At the r2SCAN on PBEsol geometries level, zirconium atoms randomly occupying silicon lattice sites in orthorhombic ZrSi2 (Cmcm, no. 63) (defect-to-lattice-site ratio 5.9:100, corresponding to 9% of the silicon positions) (remark: the lattice partly rebuilt itself on relaxing) shows an approx. Zr share of PDOS(E_F) of 78 % and an approx. Si share of PDOS(E_F) of 22 %.
In the lab, MoSi2 (I4/mmm) shows a formation enthalpy of -132 kJ/mol, or -0.455 eV/atom (298 K, Knudsen effusion). According to optB86b-vdW on r2SCAN geometries, tetragonal MoSi2 (I4/mmm, no. 139) has a ΔH_f of -0.46 eV atom⁻¹.
At the r2SCAN on HSE06 geometries level, a vacancy of Al next to interstitial H in α-Al2O3 (R-3c) (charge 0, spin 1, about C1 symmetry, nucleus: O with 3 Al at 1.87 to 1.99 Å, with the most spin) (remark: the ground state is unsure) shows an e²qQ/h for ¹⁷O of -11.3 MHz and a spin density integrated over the atom's Voronoi cell of 0.715 electrons.
At the HISS + one-dimensional multiphonon theory with HSE06 coupling level, a defect pair of interstitial H and a F substitutional on O in monoclinic HfO2 (on O bonded to 3 Hf at 2.08 Å on average, magnetization 1 μB per cell at charge +1 and 0 μB per cell at charge 0, not the lowest-energy form at charge +1) (remark: one charge is never the lowest (negative U); one vibration describes it poorly; other routes probably dominate; depends on where the coupling is taken; such values missed their lab check badly, and real capture can be far faster) shows a direct MPE electron capture cross section at 300 K (initial charge +1) of 2.6e-16 cm².
At the r2SCAN+rVV10 level, a lone Mo adatom on the Ir-alloyed Ru(0001) surface, with Ir in 25% of top-layer sites (remark: not checked against measurements; the added element's arrangement is assumed) shows an activation energy for adatom hopping along the easiest direction of 0.669 eV.
At the r2SCAN-D4/SMD//B3LYP-D4 level, the aqueous cleavage of the Si-O bond of Si(CH3)(OH)2-OSiH3 (a cluster model of a low-k organosilicate) by water (helped by NH4⁺) (3 additional explicit water molecules, 1 M etchant, associative mechanism) (remark: this method missed its lab check) shows a maximum Gibbs energy rise from the reactants or any minimum to a later transition state at 25 °C of 94.2 kJ/mol and a log₁₀(k_TST/s⁻¹) per bond (25 °C, [etchant] = 1 M) of -3.7.
At the HISS level, P on N's site in β-Si3N4 (P63/m) (on the N site with 3 Si neighbours at a mean 1.74 Å, net spin 1 μB at charge +1 and 0 μB at charge 0, in a metastable form at charge +1) (remark: one charge is never the lowest (negative U); one vibration describes it poorly; such values missed their lab check) shows a Huang–Rhys factor in charge state +1, starting from the geometry of charge state 0 of 38, an effective harmonic phonon energy of the q = +1 potential energy curve in the +1/0 configuration coordinate diagram of 26 meV, a Huang–Rhys factor in charge state 0, starting from the geometry of charge state +1 of 36, an effective harmonic phonon energy of the q = 0 potential energy curve in the +1/0 configuration coordinate diagram of 25 meV and a full width at half maximum of the emission band at 0 K for electron capture at charge +1 of 0.47 eV.
According to RPBE//rev-vdW-DF2, surface decomposition of Si3H8* to SiH3SiH2SiH2* + H* on the Si termination of CoSi2(111) (remark: not checked against measurements; an adsorbed state has a lower form, perhaps behind a barrier; a pose with a barely broken bond is lower) has a ΔE_rxn (species adsorbed separately) of -0.84 eV.
According to r2SCAN ΔSCF, a Zn atom (neighbours O at 1.89, 1.94, 1.99 and 2.02 Å; nearest metal Ga at 3.05 Å; 3.98 Å from the defect) at an O vacancy (charge +2; the missing O was bonded to 3 In and 1 Zn; nearest metals Zn at 2.1 Å, In at 2.5 Å, In at 2.8 Å, In at 2.9 Å and Zn at 3.2 Å) in amorphous In-Ga-Zn oxide (In:Ga:Zn = 5:1:3) (remark: not checked against measurements; a learned potential made the glass; includes a lasting rearrangement of the glass; without the cell's charged background, about 0.2 eV higher per unit of positive charge) has a Zn 2p core-level binding energy shift relative to the Zn average in the defect-free film of -0.12 eV.
At the rev-vdW-DF2 level, CH2CHCC* on Cu(111) shows a net Bader charge of the adsorbate of -0.47 e, a work function change upon adsorption at one adsorbate per 0.9 nm² of -0.68 eV and a highest unscaled harmonic adsorbate frequency ω_max of 3143 1/cm.
At the DFT-PBEsol level, Y,Ce-codoped t-ZrO2 (P42/nmc) with 6.25% Y and 3.12% Ce on the cation sublattice and 1.56% of O sites vacant for charge compensation (unstressed, disorder represented by a single Zr29Y2CeO63 quasirandom cell) (remark: the same calculation in r2SCAN+rVV10 missed its lab check) shows a direction-averaged clamped-strain static permittivity of 42.1, a lowest principal static κ at fixed strain of 24.3, an intermediate principal static κ at fixed strain of 46.9 and a largest principal low-frequency dielectric constant, clamped (fixed strain) of 55.0.
At the transition-state theory with Eckart tunneling on ωB97M-V//ωB97X-D3(BJ) level, the gas-phase oxidative addition Rh(C2H4)Cp + H2 → RhH2(C2H4)Cp (remark: this method missed its lab check on rates; in ωB97M-V at 300 °C it's limited by collisions, so only an upper bound; overstated, as the saddle lies below the reactants; may be far slower at low pressure) shows a base-10 logarithm of the high-pressure-limit probability of reaction per collision at 100 °C of 0.0, a base-10 logarithm of the high-pressure-limit probability of reaction per collision at 200 °C of 0.0, a base-10 logarithm of the high-pressure-limit probability of reaction per collision at 300 °C of 0.0 and a base-10 logarithm of the high-pressure-limit probability of reaction per collision at 400 °C of 0.0.
According to r2SCAN+rVV10//rev-vdW-DF2, Cl adatom on Ir(111) already carrying 5.8 CO species/nm² (1.03 nm² surface supercell) (remark: the same calculation in rev-vdW-DF2 missed its lab check on clean surfaces) has an E_ad (negative = bound) of -3.21 eV and a ΔΔE_ads vs. clean surface (positive = weaker binding) of 0.19 eV.
At the HSE06 ΔSCF on r2SCAN+rVV10 geometries level, a Hf atom (bonded to 4 Cl, and to 2 O of the surface) of intact adsorbed HfCl4 on amorphous SiO2 with 4.1 Si-CH3 per nm² (coverage 0.69 per nm²) (remark: its lab check passed, but had no case like this; one small patch, and a learned potential made the glass; its calibration, in a metal, may not carry over; at best metastable, as a reacted form is lower; less sure for a transition metal in a compound) shows a Hf 4f7/2 binding energy (referenced to the vacuum level of the adsorbate-free surface, calibrated to one measured line) of 22.22 eV.
At the DFT (r2SCAN) level, an In atom (bonded to 6 O; 3.62 Å from the defect) at interstitial H (charge -1; as H on metal; nearest metals Ga at 1.7 Å, Zn at 1.8 Å, Ga at 2.5 Å, In at 2.9 Å and In at 3.2 Å) in melt-quenched amorphous InGaZnO4 (quench rate 3 K/ps) (remark: not checked against measurements; a learned potential made the glass; usually not the lowest form at this charge; without the cell's charged background, about 0.2 eV higher per unit of positive charge; with the core hole its sign may differ) shows an initial-state chemical shift of the In 1s binding energy from its mean in the defect-free film of -0.12 eV and an In 1s binding energy shift without final-state effects, relative to the same atom in the absence of the defect of 0.07 eV.
At the ωB97M-V//ωB97X-D3(BJ) level, the gas-phase dissociation InBr3(OMe2)⁻ (in loosely held pieces) → InBr2(OMe2) + Br⁻ (remark: not checked against measurements) shows a dissociation energy at 0 K of 1.81 eV.
According to DFT (r2SCAN), chlorine incorporated in place of oxygen in an amorphous oxide of In, Ga and Zn in the atomic ratio 1:4:1 (O site with initial bond lengths O–Zn 1.96 and 1.98 Å, O–Ga 2.02 Å, O–In 2.17 Å, Fermi level at the CBM, chemical potentials from ½Cl2 and ½O2) (remark: a learned potential made the glass; not checked against measurements; one site in one model) has a formation energy in charge state +1 of 2.14 eV.
According to r2SCAN-D4/SMD//B3LYP-D4, the breaking of the In-N bond in a cluster model of InN, In(OH)2(H2O)-NH2, on reaction with H3PO4 in the aqueous phase (3 additional explicit waters, etchant concentration 1 mol/L, via initial coordination of the entering group to the metal) (remark: this method missed its lab check; the change with temperature is unreliable; the metal has fewer neighbors than in many solids, so may react far more easily than its film; the metal may hold too few waters; ωB97M-V's barriers on metals are below measured ones) has a log₁₀(k_TST/s⁻¹) per bond (80 °C, [etchant] = 1 M) of 3.6 and a log₁₀(k_TST/s⁻¹) per bond (160 °C, [etchant] = 1 M) of 5.3.
At the ωB97X-D3(BJ) level, the MoO2Cl + SiCl4 abstraction channel of the gas-phase MoO2Cl2 + SiCl3 reaction shows a ΔS of reaction at 1 bar and 298 K of -4.9 J/(mol K) and a ZPE correction to ΔH_rxn of -0.1 kJ/mol.
According to scalar-relativistic r2SCAN, an isolated system of one neutral vanadium atom and one neutral silver atom (lowest electronic state found, unrestricted calculation) has a S² expectation value at an internuclear distance of 1.2 Å of 6.06, a S² expectation value at an internuclear distance of 1.3 Å of 6.01, a S² expectation value at an internuclear distance of 1.4 Å of 6.01, a S² expectation value at an internuclear distance of 1.5 Å of 6.01, a S² expectation value at an internuclear distance of 1.6 Å of 6.02 and a S² expectation value at an internuclear distance of 1.8 Å of 6.02.
At the r2SCAN on r2SCAN+rVV10 geometries level, a (10-10)-cut slab of B4 (wurtzite, P63mc) AlN with 6 cationic layers and vacuum on both sides (ε_xx = ε_yy = +2%, clean slab) (remark: not checked against measurements) shows a surface energy (mean of both faces, relative to the equally strained crystal) of 2.15 J/m2, an energy relative to the bulk wurtzite (P63mc) phase without strain of 378.0 meV per cation, an energy of the equally strained crystal that it was cut from relative to the bulk wurtzite (P63mc) phase without strain of 19.3 meV per cation and an unsigned vacuum potential jump ΔV_vac between opposite faces of 0.00 eV.
According to DFT (r2SCAN), an O atom (bonded to 2 In, 1 Ga and 1 Zn; 2.79 Å from the defect) at an O vacancy (charge 0; the missing O was bonded to 3 In and 1 Ga; nearest metals Ga at 1.5 Å, In at 1.8 Å, In at 2.3 Å, In at 2.8 Å and In at 3.8 Å) in amorphous In-Ga-Zn-O (In:Ga:Zn = 4:1:1) (remark: such values missed their lab check; a learned potential made the glass; the sign means little, as η is near 1) has a ¹⁷O QCC (C_Q) of 2.25 MHz and an electric-field-gradient (EFG) asymmetry η of 0.93.
At the r2SCAN+rVV10 level, Si0.5Ge0.5(100), with OH on each dimer's Si and H on its Ge, on alternate sides of the row (remark: one random arrangement of the alloy; a thin slab's edges, which may be those of its other face) shows a valence band maximum relative to vacuum of -4.69 eV and a conduction-band minimum (CBM) referenced to vacuum of -3.37 eV.
At the r2SCAN+rVV10 level, a free-standing (110) film of 8 cation layers cut from cubic (fluorite, Fm-3m) CeO2 (with 2 HF taken up on each face per 42 Å² cell) (remark: not checked against measurements; sensitive to the arrangement of H) shows a mean bond length of F bound to 1 cation (at the face with the higher vacuum level) of 2.05 Å, a mean Bader charge of F bound to 1 cation (at the face with the higher vacuum level) of -0.65 e, an average bond length d_avg of O coordinated to 3 metal atoms at the surface with higher E_vac of 2.26 Å, an average Bader charge of 3-fold cation-coordinated oxygen at the higher-vacuum-level surface of -1.15 e, a mean d(cation–OH) for OH bonded to 3 cations on the face with higher E_vac of 2.47 Å and a mean Bader charge on OH coordinated to 3 cations on the higher-vacuum-level side of -0.64 e.
According to RPBE on rescaled r2SCAN geometries, a self-supporting film (orientation (100), thickness 1.79 nm) of orthorhombic NiSi (Pnma, no. 62) (28-atomic-layer slab, both surfaces Si-terminated, unrelaxed spacing of 0.87 Å to the subsurface Ni layer, T = 300 K, transport along [010]) (remark: not checked against measurements) has a width-normalized ballistic conductance of 12.5 G₀/nm, a Sharvin conductance per unit area of 0.531 ×10¹⁵ S/m², a conductance per unit cross section relative to bulk in the ballistic limit of 0.943 and a (σ/τ)/(σ/τ)_bulk at equal constant τ of 0.545.
According to DD-PBE0 on HSE06 geometries, a Cu substitutional on Zr in monoclinic ZrO2 (P2_1/c, no. 14) (charge 0, spin 1/2, about C1 symmetry, nucleus: Zr with 7 O at 2.05 to 2.28 Å, 2.11 Å from the atom with the most spin) has a spin density integrated over the atom's Voronoi cell of -0.009 electrons.
According to B2GP-PLYP-D3(BJ)//ωB97X-D3(BJ), the gas-phase dissociation GaMe(NHMe) → GaMe + NHMe (remark: not checked against measurements) has a bond dissociation energy at 0 K of 1.87 eV.
According to rev-vdW-DF2, SiF2I on the Co/Si-terminated (100) surface of CoSi has a net Bader charge of the adsorbate of -0.11 e, a work function change upon adsorption at one adsorbate per 1.17 nm² of 0.52 eV and a highest unscaled harmonic adsorbate frequency ω_max of 838 1/cm.
According to DFT (r2SCAN), an O atom (bonded to 2 In, 1 Ga and 1 Zn; 3.43 Å from the defect) at interstitial H (charge +1; as a hydroxyl; nearest metals Ga at 2.5 Å, Ga at 2.5 Å, In at 2.6 Å, Ga at 2.9 Å and Ga at 3.3 Å) in amorphous In-Ga-Zn-O (In:Ga:Zn = 1:2:1) (remark: not checked against measurements; a learned potential made the glass; without the cell's charged background, about 0.2 eV higher per unit of positive charge; with the core hole its sign may differ) has an initial-state chemical shift of the O 1s binding energy from its mean in the defect-free film of -0.18 eV and an O 1s binding energy shift without final-state effects, relative to the same atom in the absence of the defect of -0.43 eV.
At the DFT (r2SCAN) level, an O atom (bonded to 1 In, 1 Ga and 1 Zn; 3.44 Å from the defect) at an O vacancy holding one H (charge -1; as H on metal; the missing O was bonded to 1 In, 1 Ga and 1 Zn; nearest metals Ga at 2.1 Å, Zn at 2.3 Å, Zn at 3.1 Å, In at 3.4 Å and Zn at 3.5 Å) in amorphous In-Ga-Zn-O (In:Ga:Zn = 1:3:6) (remark: not checked against measurements; a learned potential made the glass; it may ionize in a larger cell; metals trap two of the electrons, and in HSE06 such forms are almost never as stable as charge +1; without the cell's charged background, about 0.2 eV higher per unit of positive charge; with the core hole its sign may differ) shows an initial-state chemical shift of the O 1s binding energy from its mean in the defect-free film of -0.33 eV and an O 1s binding energy shift without final-state effects, relative to the same atom in the absence of the defect of -0.07 eV.
At the LAK on r2SCAN geometries level, an In atom (bonded to 6 O at 2.12 to 2.30 Å) in amorphous In-Ga-Zn-O (In:Ga:Zn = 10:1:1) (pristine structure from quench run 3) (remark: such values missed their lab check, which had only other elements; a learned potential made the glass) shows an indium-115 quadrupolar coupling C_Q of -141 MHz.
At the r2SCAN+rVV10 on rescaled PBEsol geometries level, the ledge along [011] on the (100)-oriented surface of cubic Pb (Fm-3m, no. 225) (vicinal model: unreconstructed (9 -1 1), single-height steps, terrace width = 15.7 Å) (remark: rough, as it depends on the slab's thickness; such dipoles came out smaller than the few measured ones) shows a step-edge dipole p_step per unit cell along the step (positive if the work function drops) of 0.032 D.